Simulation summary

formula  space group  case  lab value  theory  calculated smallest direct gap [eV]
CeO2  P42/mnm  -  CeO2 (cubic fluorite, Fm-3m): smallest direct gap = 3.27 eV (powder, UV-vis absorption)  B3LYP  4.061
Janus SnSSe  P3m1  -  -  PBE0  2.602
wurtzite GaP  P6₃mc  +1% uniaxial deformation along [11̄00]  GaP (P63mc): band gap = 2.19 eV (nanostructure, film, 10 K, photoluminescence excitation)  HSE06@PBE  2.045
monoclinic Si₈CGe₇  C2  (001)-plane biaxial strain: +1.5%, cell clamped out of plane  -  r2SCAN  0.681
hexagonal WSi₂  P6₂22  (0001) in-plane biaxial strain of -1.2%  -  HSE06  1.146
B1 AgCl  -  under +4.5% shear between [001] and [110]  unstrained AgCl (Fm-3m): smallest direct gap = 5.1 eV (roughly, at an unstated temperature, from the absorption edge)  PBE  3.152
tetragonal BVO₄  I4̄  -  -  GW (G₀W₀@PBE)  5.255
Ba2ZrSnO6  P4/mmm  -  BaZr0.5Sn0.5O3 (alloy, Pm-3m): band gap = 4.2 eV (UV-vis diffuse reflectance at room temperature)  GW (G₀W₀@PBE)  5.306
orthorhombic InAlN₂  Pmn2₁  at a pressure of 3 GPa  Al0.5In0.5N (alloy, wurtzite, P63mc): optical gap = 2.56 eV (film, sputtered on sapphire, degenerate n-type 10^20-10^21 cm-3, Burstein-Moss shifted)  LAK  1.766
monoclinic HgZnSeTe  P2  (001) in-plane biaxial strain of -1.5%  -  HSE06@PBE  0.981
CaPbHf2O6  Amm2  at 10 GPa  -  r2SCAN  3.514
ZrGeSi2O8  P3m1  -  -  PBE0  6.587